Compound & Space group & Case & Functional & Remark & Result & experiment \\
\hline
ScGaTa2O8 & Imm2 & at a pressure of 10 GPa & PBE & - & unit-cell edge length a 6.574 Å; cell parameter along the b axis 6.633 Å; c-axis length 6.160 Å; volumetric mass density 7.475 g/cc; ⟨dNN⟩ 1.964 Å; minimum first-shell distance around Ta 1.927 Å & - \\
Hf3Nb3CrN7 & Cm & ε_biax = -0.75% in the (010) plane & LDA & - & unit-cell edge length a 10.16 Å; cell parameter along the b axis 3.133 Å; c-axis length 9.187 Å; volumetric mass density 10.99 g/cc; ⟨dNN⟩ 2.104 Å; minimum first-shell distance around Cr 1.973 Å & - \\
IrPt & R-3m & - & LDA & - & unit-cell edge length a 2.741 Å; c-axis length 13.28 Å; volumetric mass density 22.32 g/cc; ⟨dNN⟩ 2.721 Å & - \\
Cs2Mn6O13 & C2/m & - & PBE+U & - & unit-cell edge length a 16.18 Å; cell parameter along the b axis 3.966 Å; c-axis length 8.881 Å; angle β between the conventional lattice vectors a and c 101.4 ° & - \\
tantalum tetratelluride (TaTe4) & P4/mcc & - & PBEsol & - & unit-cell edge length a 6.480 Å; c-axis length 6.776 Å; volumetric mass density 8.068 g/cc; ⟨dNN⟩ 2.862 Å & a = 6.515, c = 6.811 Å (X-ray diffraction) \\
KPt2S3 & R-3m & - & r2SCAN & - & unit-cell edge length a 7.089 Å; c-axis length 19.19 Å; volumetric mass density 6.269 g/cc; ⟨dNN⟩ 2.505 Å & a = 7.01, c = 19.14 Å (rhombohedral R-3m, hexagonal axes, single crystal, X-ray diffraction); KPt2S3 (phase not stated): density 6.44 g/cm³ (288 K) \\
TaSiC2 & P3m1 & ε_biax = -1% in the (0001) plane & PBEsol & - & unit-cell edge length a 3.169 Å; c-axis length 11.01 Å; volumetric mass density 8.085 g/cc; ⟨dNN⟩ 1.957 Å; minimum first-shell distance around C 1.911 Å; largest C–ligand distance in the first coordination shell 2.160 Å & - \\
GaB2N3 & P-6m2 & - & r²SCAN+D3(BJ) & - & unit-cell edge length a 2.586 Å; c-axis length 22.61 Å; volumetric mass density 3.382 g/cc; ⟨dNN⟩ 1.622 Å & - \\
ordered Zr0.5Ti0.5N & P4/mmm & +0.5% [001] uniaxial strain & PBE & - & unit-cell edge length a 3.144 Å; c-axis length 4.452 Å; volumetric mass density 6.307 g/cc; ⟨dNN⟩ 2.223 Å; minimum first-shell distance around Ti 2.223 Å; largest Ti–ligand distance in the first coordination shell 2.226 Å & - \\
barium monosilicide (BaSi) & Cmcm & at a pressure of 1.5 GPa & PBE & - & unit-cell edge length a 4.996 Å; cell parameter along the b axis 11.93 Å; c-axis length 4.102 Å; volumetric mass density 4.495 g/cc; ⟨dNN⟩ 2.930 Å; minimum first-shell distance around Ba 3.380 Å & BaSi (Cmcm): a = 5.028, b = 11.929, c = 4.131 Å (diffraction, on the paper's own axes); BaSi (Cmcm) at ambient pressure: density 4.433 g/cm³ (X-ray) \\
LiBS2 & P3m1 & +1% uniaxial strain along [0001] & LDA & - & unit-cell edge length a 3.284 Å; c-axis length 6.188 Å; volumetric mass density 2.353 g/cc; ⟨dNN⟩ 1.949 Å; minimum first-shell distance around B 1.756 Å; largest B–ligand distance in the first coordination shell 1.756 Å & - \\
ScNi4As2 & P42/mnm & - & PBE & - & unit-cell edge length a 7.081 Å; c-axis length 3.758 Å & - \\
Si5CGe4 & R3m & -1% uniaxial strain along [0001] & r2SCAN & - & unit-cell edge length a 3.782 Å; c-axis length 45.90 Å; volumetric mass density 3.881 g/cc; ⟨dNN⟩ 2.242 Å; minimum first-shell distance around C 1.893 Å; largest C–ligand distance in the first coordination shell 1.893 Å & - \\
Ni3SO6 & R3 & ε_biax = -0.75% in the (0001) plane & PBE & not the ground state & unit-cell edge length a 4.914 Å; c-axis length 13.51 Å; volumetric mass density 5.365 g/cc; ⟨dNN⟩ 1.802 Å; minimum first-shell distance around S 1.638 Å; largest S–ligand distance in the first coordination shell 1.837 Å & - \\
NbSiC2 & P3m1 & ε_biax = -1.6% in the (0001) plane & PBE & - & unit-cell edge length a 3.170 Å; c-axis length 16.70 Å; volumetric mass density 4.969 g/cc; ⟨dNN⟩ 1.957 Å; minimum first-shell distance around C 1.902 Å; largest C–ligand distance in the first coordination shell 2.167 Å & - \\
KAgNiO2 & Cccm & - & PBE+U & - & unit-cell edge length a 9.258 Å; cell parameter along the b axis 10.06 Å; c-axis length 6.865 Å & - \\
ordered GeTe0.5Se0.5 & Pmc21 & ε_biax = +1.2% in the (001) plane & rVV10 & - & unit-cell edge length a 4.184 Å; cell parameter along the b axis 4.600 Å; c-axis length 11.71 Å; volumetric mass density 5.186 g/cc; ⟨dNN⟩ 2.673 Å; minimum first-shell distance around Ge 2.583 Å & - \\
SnGeO2S2 & Cmmm & - & PBE & - & unit-cell edge length a 6.667 Å; cell parameter along the b axis 8.427 Å; c-axis length 3.405 Å; volumetric mass density 4.991 g/cc; ⟨dNN⟩ 2.150 Å & - \\
HfTa3O8 & R-3 & at a pressure of 3 GPa & PBEsol & - & unit-cell edge length a 7.264 Å; c-axis length 8.409 Å; volumetric mass density 11.01 g/cc; ⟨dNN⟩ 2.031 Å; minimum first-shell distance around Ta 2.009 Å; largest Ta–ligand distance in the first coordination shell 2.097 Å & - \\
BaZrGe2 & Pmn21 & -1% [010] uniaxial strain & LDA & - & unit-cell edge length a 3.894 Å; cell parameter along the b axis 8.579 Å; c-axis length 5.508 Å; volumetric mass density 6.747 g/cc; ⟨dNN⟩ 2.766 Å; minimum first-shell distance around Ge 2.600 Å & - \\
AlGaP2 & P3m1 & - & PBEsol & - & unit-cell edge length a 3.847 Å; c-axis length 6.332 Å; volumetric mass density 3.247 g/cc; ⟨dNN⟩ 2.359 Å & - \\
MoSeTe & Pm & - & PBE+D3(BJ) & - & unit-cell edge length a 6.143 Å; cell parameter along the b axis 3.360 Å; c-axis length 13.07 Å; volumetric mass density 7.486 g/cc; ⟨dNN⟩ 2.623 Å; angle β between the conventional lattice vectors a and c 95.62 ° & - \\
LaMnZn2 & P4/mmm & - & PBEsol & - & unit-cell edge length a 3.208 Å; c-axis length 7.143 Å; volumetric mass density 7.334 g/cc; ⟨dNN⟩ 2.765 Å & - \\
InGaO3 & Cm & -3.6% [010] uniaxial strain & PBE & - & unit-cell edge length a 13.09 Å; cell parameter along the b axis 3.154 Å; c-axis length 6.126 Å; volumetric mass density 6.209 g/cc; ⟨dNN⟩ 1.967 Å; minimum first-shell distance around O 1.900 Å & - \\